Calculations on orthorhombic PbSe (lead selenide) [Cmcm] with rev-vdW-DF2 (remark: doubtful) yield a ΔE relative to Pm-3m of -162.4 meV per atom. With PBE+D3(BJ), we obtain for Mo3ReS8 [Pmm2] (+1.5% uniaxial strain along [100]) a distance from molybdenum to the furthest atom in its first coordination sphere of 2.432 Å and a ⟨ε⊥⟩ of -0.338 %. With MACE-MPA-0 (machine-learned potential), we obtain for monoclinic HfZr2TiSi4 [Pm] (+1.6% (100) biaxial strain) a strain energy Es of 8.832 meV per atom and a half-trace of the in-plane stress tensor (compression negative) of 5.027 GPa. Calculations on Cd4SSe2Te [Pmm2] (-1% uniaxial strain along [010]) with DFT-PBEsol yield a strain energy Es of 0.481 meV per atom and a uniaxial stress σ (positive in tension) of -0.450 GPa. With DFT-PBE, we obtain for hexagonal MoC (molybdenum monocarbide) [P63/mmc] a D(E) averaged from about 0.2 eV below to about 0.2 eV above EF of 0.390 states/eV per atom and an average Fermi velocity of 3.686 10⁵ m/s. Calculations on hexagonal Mg7Li [P-6m2] (-1% (0001) biaxial strain) with SCAN yield a D(E) averaged from about 0.2 eV below to about 0.2 eV above EF of 0.357 states/eV per atom. Calculations on hexagonal tungsten trioxide [P6/mmm] (under an applied pressure of 3 GPa) with DFT (LDA) yield a V/N of 14.5 Å^3/atom. Measurements on WO3 (P6/mmm) at ambient pressure find a volume of 14.99 Å³/atom (diffraction). With DFT-r2SCAN, we obtain for IrO2 [P42/mnm] (remark: doubtful: it includes the strain energy of another functional's geometry) an E_form of -0.93 eV/atom. Measurements on IrO2 (P42/mnm) find a formation enthalpy of -249.4 kJ/mol (tetragonal, 298 K). Calculations on orthorhombic Ti2NbVO8 [Pmmm] (+1% (100) biaxial strain) with SevenNet-0 (machine-learned potential) yield a V/N of 11.3 Å^3/atom. Calculations on LiAgF2 [Pmn21] with DFT-r2SCAN (remark: doubtful: it includes the strain energy of another functional's geometry) yield a ΔE relative to I-42d of -11.57 meV per atom. With DFT-PBEsol, we obtain for hexagonal perovskite rubidium nickel chloride (-3% biaxial strain in (0001), no Poisson relaxation) a largest atomic spin magnetic moment of 1.404 μ_B, a strain energy Es of 8.246 meV per atom and a half-trace of the in-plane stress tensor (compression negative) of -1.840 GPa. Experiment gives unstrained RbNiCl3 (P63/mmc) an ordered moment of 1.3 μB (for Ni, extrapolated to 0 K, neutron diffraction). With DFT-PBEsol, we obtain for monoclinic CdHg2S3 [Cm] (-2% (100) biaxial strain) a distance from sulfur to the furthest atom in its first coordination sphere of 2.539 Å and an out-of-plane strain normal to (100) of 1.930 %. With PET-OMat-S (machine-learned potential), we obtain for hexagonal TiMoN2 [P-6m2] an E_form of -1.02 eV/atom. Calculations on rhombohedral Cs4Mg3CoF12 [R-3m] with DFT-r2SCAN yield a largest atomic spin magnetic moment of 2.740 μ_B. Calculations on spinel sodium tungstate (uniaxially strained by -3% along [111]) with DFT-r2SCAN yield a hole effective mass (harmonic mean over directions) of 4.366 m0, a strain energy Es of 3.023 meV per atom and a uniaxial stress σ (positive in tension) of -2.389 GPa. With DFT (LDA), we obtain for Sc2InGaO6 [R3] (+1.5% biaxial strain in the (0001) plane) (remark: doubtful) a hole effective mass (harmonic mean over directions) of 2.454 m0. Calculations on titanium dioxide-II [Pbcn] (uniaxially strained by +1% along [001]) with PBEsol0 yield a computed Eg (direct) of 4.928 eV. Measurements on unstrained TiO2 (anatase, I41/amd) find a smallest direct gap of 3.5 eV. Calculations on B3 beryllium sulfide (uniaxial strain ∥ [001]: -3%, transverse dimensions constant) with PBEsol+D3(BJ)-ATM yield a lowest zone-center optical phonon frequency (negative if imaginary) of 620.0 cm⁻¹, an average high-frequency dielectric constant of 5.491, a n_avg (long-wavelength limit, mean over directions) of 2.343 and an optical birefringence (extraordinary minus ordinary) of -0.022. With DFT-PBE, we obtain for tetragonal Ba2TiTaO6 [P4/mmm] (-2.4% (100) biaxial strain) a D(E) averaged from about 0.2 eV below to about 0.2 eV above EF of 0.200 states/eV per atom. With DFT-r2SCAN, we obtain for tetragonal Ba2FeNbO6 (barium iron niobate) [P4/mmm] (P4/mmm chemical order, 33% hetero-pairs) (remark: not the ground state) a magnetization M of 0.48 μB per atom. With PET-OMat-S+D3(BJ) (machine-learned potential), we obtain for hexagonal ordered W0.5Mo0.5S2 [P-6m2] (+2.25% (0001) biaxial strain) (remark: without LO-TO splitting) a highest optical phonon frequency at Γ of 453 cm⁻¹. With DFT-PBEsol, we obtain for vacancy-ordered double perovskite cesium hafnium chloride a V/N of 30.6 Å^3/atom. Calculations on monoclinic ordered Mg0.75Zn0.25O [C2/m] (C2/m chemical order, 46% hetero-pairs) with DFT-PBE yield a V/N of 9.7 Å^3/atom. With DFT-PBE, we obtain for ZrSiC2 [P3m1] (P3m1 order with 25% unlike pairs) a V/N of 13.4 Å^3/atom.